First-principles data

Crystal  Symmetry  Case  Functional  Remark  Largest local spin magnetic moment μ_spin [Bohr magnetons]  measured
ordered Ge₀.₅Si₂.₅N₄  Pm  neutral N vacancy (site 8 of 8), supercell size: 28 atoms  optB88-vdW  doubtful  0.099  -
wurtzite SiC  -  Bi incorporated on the Si sublattice, 1 out of 18  r2SCAN+D3(BJ)  -  0.082  -
Na₂CoSnO₄  C2/m  (010) face, 7.9 Å slab  DFT-PBE  -  2.482  -
VNiSi  F4̄3m  (110) face, 7.8 Å slab  DFT-PBE  -  0.000  -
CoF₂  P4₂/mnm  neutral Co vacancy, supercell size: 24 atoms  DFT-PBEsol  -  2.814  -
ordered Sn₀.₅Si₀.₅O₂  I4̄  F incorporated on the O sublattice, doped with 5% fluorine  DFT-PBEsol  doubtful  0.114  -
MnSbS2Br  C2/m  (010) surface, 3.8 Å film  DFT-PBEsol  -  4.333  -
MnSbSe2I  C2/m  -  hybrid DFT (HSE06)  -  4.473  -
HfSiC₂  R3m  Sb incorporated on the Si sublattice, at a (0001) biaxial strain of +2.25% (ordered structure's axes), site fraction 1/7  DFT-PBE  -  0.080  -
rhombohedral BiFeO₃  -  -  DFT-PBE  -  3.701  ordered moment 3.75 μB (R3c, for Fe)
orthorhombic V₂O₅  Pmmn  N incorporated on the O sublattice (1-fold site), doped with 10% nitrogen  PBE+D3(BJ)  doubtful  0.520  -
gaspéite (NiCO₃)  -  -  DFT-PBEsol  not the ground state  1.590  ordered moment 1.9 μB (for Ni, at 4.5 K, by neutron diffraction, on a powder)
Ta₃NbCr₂N₆  P3  -  DFT-PBEsol  doubtful  1.434  -
AgCrTe₂  R3m  -  hybrid DFT (HSE06)  -  3.317  -
CoTiO3  R-3  -  DFT (r2SCAN)  -  2.598  ordered moment 3.08 μB (ilmenite, for Co, 1.5 K, neutron powder diffraction)
TiCrO₄  Pmn2₁  (100) face, 8.7 Å slab  hybrid DFT (HSE06)  -  2.223  -